DFT results

With PET-OMAD-S (machine-learned potential), we obtain for W2MoGeSi5 (Cm) ((001) in-plane biaxial strain of +1.5%) a volume of 13.9 Å³ per atom.
Calculations on α-TiNBr (Pmmn) (-4.5% uniaxial strain along [001]) with vdW-DF-C09 yield an energy relative to the unstrained cell of 5.980 meV/atom and a uniaxial stress, positive in tension of -2.560 GPa.
Calculations on ordered MnZr0.5Ti0.5O3 (R3) with DFT (PBE) yield a density of 4.900 g/cm³, a mean distance to the nearest neighbour of 2.000 Å, a lattice constant a of 5.299 Å, a lattice constant c of 14.42 Å and a mean distance from the Zr site to its 6 nearest neighbours of 2.116 Å.
Calculations on RuV2NbO8 (ruthenium vanadium niobium oxide) (C2/m) with PET-OMat-S (machine-learned potential) yield a lowest optical phonon at the zone centre (negative if imaginary) of -187.4 cm⁻¹.
Calculations on PdNi3Ge4 (palladium nickel germanide) (Pm) (uniaxially strained by +2% along [010]) with DFT (PBE) yield a lattice constant a of 5.467 Å, a lattice constant b of 3.590 Å, a lattice constant c of 5.932 Å, a density of 8.175 g/cm³, a mean distance to the nearest neighbour of 2.397 Å and a shortest distance from Ni to its first shell of neighbours of 2.333 Å.
Calculations on Cd5S2Se3 (C2/m) (+2.25% shear strain between [100] and [010]) with r2SCAN meta-GGA yield a mean distance to the nearest neighbour of 2.735 Å, a shortest distance from S to its first shell of neighbours of 2.697 Å and a longest distance from S to its first shell of neighbours of 2.842 Å.
With PBE+D3(BJ), we obtain for NbWS2Se2 (P-6m2) (uniaxially strained by +1.5% along [11-20]) a volume of 19.3 Å³ per atom.
Calculations on BaPbZr2O6 (barium lead zirconium oxide) (Amm2) ((001) in-plane biaxial strain of +3%) with DFT (PBEsol) yield an energy relative to the unstrained cell of 21.83 meV/atom and a mean in-plane stress, positive in tension of 7.907 GPa.
With WC, we obtain for GeSb2Te4 (GST124) (I-4m2) (remark: doubtful: it includes the strain energy of another functional's geometry) a formation energy of -0.01 eV per atom. Experimentally, GeSb2Te4 (phase not stated) has a formation enthalpy of -92 kJ/mol.
Calculations on InNaO (P4/mmm) with DFT-LDA (remark: without LO-TO splitting) yield a highest zone-center phonon of 311 cm⁻¹.
With DFT (PBE), we obtain for WMo2Si6 (tungsten molybdenum silicide) (C222) a volume of 13.6 Å³ per atom.
With PBE0+D4, we obtain for Na2CaNI (P4/mmm) (uniaxially strained by +3% along [100]) (remark: doubtful: it includes the strain energy of another functional's geometry) an energy relative to the unstrained cell of 7.266 meV/atom.
Calculations on ordered Sc2FeIn0.5Al0.5 (Pmmm) ((010) in-plane biaxial strain of -2.4%) with MACE-MPA-0 (machine-learned potential) yield a volume of 17.7 Å³ per atom.
With DFT (PBEsol), we obtain for chalcopyrite beryllium silicon nitride (uniaxially strained by +0.8% along [001]) a static dielectric constant of 8.6.
Calculations on a sheet of WCrO6 (+1% biaxial strain in its plane) with DFT (PBEsol) (remark: doubtful) yield an ionization energy of 8.99 eV.
Calculations on SiO2 (silica) (Imma) ((100) in-plane biaxial strain of +0.8%) with CHGNet 0.3.0 (machine-learned potential) yield a volume of 19.2 Å³ per atom. In the lab, unstrained SiO2 (P3221) shows a volume of 12.56 Å³/atom (diffraction).